First-principles data

Within DFT (r2SCAN), tetragonal CuGa$_4$La$_2$Pd$_3$ (P$\bar{4}$m2) is found to have an a-axis length of 4.406 Å, a lattice constant c of 9.979 Å, a volumetric mass density of 8.053 g/cm^3, an average nearest-neighbour interatomic distance of 2.673 Å, a shortest bond length from Cu to its first coordination sphere of 2.514 Å and a first-shell Cu bond distance (max.) of 2.514 Å.
Within DFT (r2SCAN), Sc2Ni2Zn (Immm) is found to have an a-axis length of 4.080 Å, a b-axis length of 5.151 Å, a lattice constant c of 7.472 Å, a volumetric mass density of 5.767 g/cm^3, an average nearest-neighbour interatomic distance of 2.481 Å and a shortest bond length from Ni to its first coordination sphere of 2.348 Å.
Within DFT (PBEsol), tetragonal CrMo$_2$NNi (P4/mmm) (fixed Mo$_2$CrPtN cell) is found to have an average nearest-neighbour interatomic distance of 2.137 Å and a ⟨d$_{NN}$⟩ (Ni site, 12-fold coordination) of 2.814 Å.
hexagonal GePdTi (P$\bar{6}$2m) (+2% [1$\bar{1}$00] uniaxial strain, lateral dimensions fixed) was studied in hybrid DFT (HSE06), where its D(E) averaged from about 0.2 eV below to about 0.2 eV above E$_F$ equals 0.206 states/eV per atom, its strain energy equals 4.757 meV/atom and its uniaxial stress (tension positive) equals 4.833 GPa.
Within MACE-MPA-0 (machine-learned potential), rhombohedral As$_2$Cs$_3$Li$_3$ (R$\bar{3}$m) is found to have a K$_0$ of 15 GPa.
Within hybrid DFT (HSE06), tetragonal SbScV (I4/mmm) is found to have a formation energy of -0.65 eV per atom.
Within r2SCAN+D3(BJ), trigonal SSeW (P3m1) (P3m1-ordered, unlike-pair fraction 20%) is found to have a formation energy of -0.79 eV per atom.
Within hybrid DFT (HSE06), ordered Al0.25In0.5Ga0.25P0.75Sb0.25 (Pm) (under biaxial strain of +0.8% in the (001) plane) is found to have a first-shell P bond distance (max.) of 2.657 Å and a lattice strain Δd/d$_0$ of the (001) planes of -0.417 %.
Within WC, AgPtIn3 (P2/m) (remark: doubtful: it includes the strain energy of another functional's geometry) is found to have a formation energy of -0.24 eV per atom.
Within optB86b-vdW, rhombohedral AsS$_2$ (R$\bar{3}$m) is found to have an atomic volume of 20.3 Å³/atom.
Within AM05, Au2PdAg (Fm-3m) is found to have a D(E) averaged from about 0.2 eV below to about 0.2 eV above E$_F$ of 0.281 states/eV per atom and an average Fermi velocity of 9.432 10⁵ m/s.
rhombohedral As$_2$Ba$_3$Be$_3$H$_3$P (R3) (+2.4% biaxial strain parallel to (10$\bar{1}$0)) was studied in DFT (r2SCAN) (remark: doubtful), where its effective mass of electrons equals 0.79 m0.
Within GW (G₀W₀@r2SCAN), triclinic C$_{12}$H$_{14}$Cl$_2$N$_2$O$_8$ (P$\bar{1}$) (pressure: 3 GPa) is found to have a computed smallest direct gap of 6.104 eV.
trigonal S$_8$SnW$_2$ (P$\bar{3}$m1) was studied in r2SCAN+rVV10, where its computed bandgap energy equals 0.00 eV.
Within DFT (r2SCAN), orthorhombic Fe$_8$MnNi$_3$ (Pmmm) (pressure: 5 GPa) is found to have a first-shell Ni bond distance (max.) of 2.470 Å and a ΔV/V$_0$ of -2.641 %.
tetragonal InPd$_5$Zr (P4/mmm) was studied in SG4, where its lowest optical-branch frequency at the BZ center (negative for an imaginary mode) equals 106.8 cm-1.
Within TASK, orthorhombic F$_8$NbSc (Amm2) is found to have a photon energy at which the absorption coefficient reaches 10 μm⁻¹ of 6.425 eV, a reflectivity at 589 nm of 5.216 %, a refractive index at a wavelength of 589 nm of 1.592, an extinction coefficient κ (λ = 589 nm) of 0.000, a refractive index at a wavelength of 193 nm of 2.006 and an extinction coefficient κ (λ = 193 nm) of 0.146.
rhombohedral BaCd$_2$Ge$_2$Li$_2$ (R$\bar{3}$m) (+1% uniaxial deformation along [1$\bar{1}$00]) was studied in DFT (PBEsol), where its D(E) averaged from about 0.2 eV below to about 0.2 eV above E$_F$ equals 0.268 states/eV per atom, its strain energy equals 0.495 meV/atom and its uniaxial stress (tension positive) equals 0.790 GPa.
Within DFT (PBEsol), trigonal Ce$_2$O$_6$Zr (P$\bar{3}$m1) is found to have an a-axis length of 3.758 Å, a lattice constant c of 9.085 Å, a volumetric mass density of 6.988 g/cm^3 and an average nearest-neighbour interatomic distance of 2.243 Å.
Mg6Cd2Zn4Te3S9 (Pm) was studied in PBE0, where its computed smallest direct gap equals 2.119 eV and its 50th-percentile optical transition energy equals 7.464 eV.
monoclinic Al$_3$Ga$_2$Sb$_5$ (Cm) was studied in hybrid DFT (HSE06), where its formation energy equals -0.27 eV per atom.
Within optB88-vdW, tetragonal AlCa$_2$Cu$_3$Pb$_4$ (P$\bar{4}$m2) is found to have a D(E) averaged from about 0.2 eV below to about 0.2 eV above E$_F$ of 0.363 states/eV per atom.
cubic Au$_3$Co (Pm$\bar{3}$m) was studied in MN15-L (remark: not the ground state; doubtful: the run may have ended in a false, metastable or unconverged electronic or spin state), where its D(E) averaged from about 0.2 eV below to about 0.2 eV above E$_F$ equals 1.174 states/eV per atom, its average Fermi velocity equals 2.220 10⁵ m/s, its spin polarisation in the vicinity of the Fermi level equals -77.78 % and its highest spin magnetic moment among all atomic sites equals 2.370 μ_B.
Within AM05, monoclinic Al$_8$C$_2$OS$_7$ (Cm) (+0.75% biaxial strain parallel to (010)) is found to have a computed smallest direct gap of 2.078 eV.
ZrTiAs2Se2 (C2/c) was studied in MS-B86bl (remark: doubtful: it includes the strain energy of another functional's geometry), where its formation energy equals -0.99 eV per atom.
Within DFT (PBEsol), delta-Gd$_6$O$_{12}$U is found to have a total magnetic moment per atom of 2.21 μB per atom.
Within DFT (PBEsol), tetragonal FePd$_3$Ti$_4$ (P4/mmm) is found to have a formation energy of -0.53 eV per atom.
tetragonal CuGa$_2$PS$_2$ (I$\bar{4}$m2) (+3% uniaxial deformation along [001]) was studied in DFT (LDA), where its atomic volume equals 18.7 Å³/atom.
Within DFT (LDA), tetragonal IrTi (P4/mmm) (-2.4% [001] uniaxial strain, lateral dimensions fixed) is found to have a D(E) averaged from about 0.2 eV below to about 0.2 eV above E$_F$ of 0.996 states/eV per atom and an average Fermi velocity of 4.222 10⁵ m/s.
Within DFT (r2SCAN), hexagonal Co$_3$V (P6$_3$/mmc) (-1% biaxial strain parallel to (10$\bar{1}$0)) is found to have a lattice constant c of 11.88 Å, a volumetric mass density of 9.130 g/cm^3, an average nearest-neighbour interatomic distance of 2.409 Å, a shortest bond length from V to its first coordination sphere of 2.407 Å, a first-shell V bond distance (max.) of 2.484 Å and a lattice strain Δd/d$_0$ of the (10$\bar{1}$0) planes of 0.637 %. When unstrained Co3V (P63/mmc) is measured, a = 5.032, c = 12.27 Å (diffraction).
Within DFT (PBEsol), trigonal LiSe$_2$V (P$\bar{3}$m1) (pressure: 4 GPa) is found to have an a-axis length of 3.565 Å, a lattice constant c of 6.031 Å, a volumetric mass density of 5.399 g/cm^3, an average nearest-neighbour interatomic distance of 2.533 Å and a ⟨d$_{NN}$⟩ (V site, 8-fold coordination) of 2.640 Å. When LiSe2V (P-3m1) at ambient pressure is measured, a = 3.584, c = 6.356 Å.
CsCl-type InYb was studied in rVV10, where its computed bandgap energy equals 0.00 eV.